DFT results

Crystal	Space group	Case	Theory	Remark	Result	lab value
MgSn4Se5	I4/m, #87	-	DFT (r2SCAN)	-	computed VBM–CBM gap 0.5 eV	-
Ba2LaRuO6	R-3, #148	+3% strain applied along the [0001] axis	GW (G₀W₀@r²SCAN)	-	computed VBM–CBM gap 1.9 eV	-
Ga4AlInN6	R3, #146	-	DFT-PBEsol	-	bulk modulus 179 GPa	-
Rb3NbSeTe3	R3m, #160	-	DFT (LDA)	-	ΔEf -0.8 eV atom⁻¹	-
VTi3S4Te4	P3m1, #156	at the lattice parameters of VSn3S4Te4	hybrid DFT (HSE06)	-	computed VBM–CBM gap 0.0 eV	-
UPd5Al2	I4/mmm, #139	-	MACE-MPA-0 (machine-learned potential)	-	ΔEf -0.7 eV atom⁻¹	-
4H-ZnS	P63mc	-	vdW-DF-C09	-	direction-averaged hole mass mh (harmonic mean) 0.403 m0	ZnS (phase not stated): hole mass = 0.57 m_e (weighted average)
Ca2SnBiO6	R3, #146	-	DFT (r2SCAN)	-	R at 589 nm 20.30 %; optical constant n at 589 nm 2.535; 589 nm extinction coefficient 0.477; optical constant n at 193 nm 1.808; 193 nm extinction coefficient 0.556	-
CoAg8	I4/mmm, #139	-	DFT-PBEsol	-	ΔEf 0.2 eV atom⁻¹	-
Ge3S2Te4	P3m1, #156	pressure: 1 GPa	N12-SX	-	computed VBM–CBM gap 0.0 eV	-
Hf2Al2NbN5	R-3m, #166	-	DFT (r2SCAN)	-	DOS within ~0.2 eV of EF 0.171 states/eV per atom	-
Rh2Sn3Pb	Fmm2, #42	-	hybrid DFT (HSE06)	without LO-TO splitting	maximum zone-center phonon frequency (no LO-TO splitting) 222 cm-1	-
MnRh2Ga	I4/mmm	on the lattice of VRh2Ga	TASK	-	net magnetic moment μ 1.1 Bohr magnetons per atom	-
C28H16N2	C2/c	at 3 GPa	vdW-DF2	-	computed VBM–CBM gap 1.4 eV	-
BaAg2Ge3	P6/mmm	-	DFT-PBEsol	-	DOS within ~0.2 eV of EF 0.436 states/eV per atom	-
Hf4Ni4BiSb3	P21/m, #11	-	rVV10	-	ΔEf -0.4 eV atom⁻¹	-
CdTiO3	Pnma, #62	-	AM05	-	computed VBM–CBM gap 2.2 eV	band gap = 2.8 eV (powder, diffuse reflectance)
Al3Mo2Cu	P4/mmm	-	PET-OMAD-S (machine-learned potential)	-	volume per atom 15 Å³/atom	-
RbCdCl2Br	P4/mmm, #123	at the lattice parameters of CsCdCl2Br	PET-OMAD-S+D3(BJ) (machine-learned potential)	-	bulk modulus 33 GPa	-
C2H9N11O8	C2/c, #15	pressure: 2 GPa	r²SCAN+D3(BJ)	doubtful: two programs disagree under rVV10	direction-averaged hole mass mh (harmonic mean) 4.124 m0	-
Ga6Al2Se5S3	P3m1, #156	biaxial ε∥ = +1.5%, (0001) plane	rev-vdW-DF2	-	volume per atom 24 Å³/atom	-
Cr6CSe2	C2/m, #12	at the lattice parameters of Ti6CSe2	hybrid DFT (HSE06)	doubtful	highest spin moment of any atom 3.522 μB	-
HfRuGe	Ima2, #46	-	DFT (LDA)	doubtful: it includes the strain energy of another functional's geometry	energy relative to the P-62m phase -15.49 meV/atom	-
Ba5SnS6	C2/m	+1.5% biaxial strain in the (100) plane	PET-OMat-S (machine-learned potential)	-	energy relative to the unstrained structure 2.962 meV/atom; direction-averaged in-plane stress σip (positive for tension) 0.973 GPa	-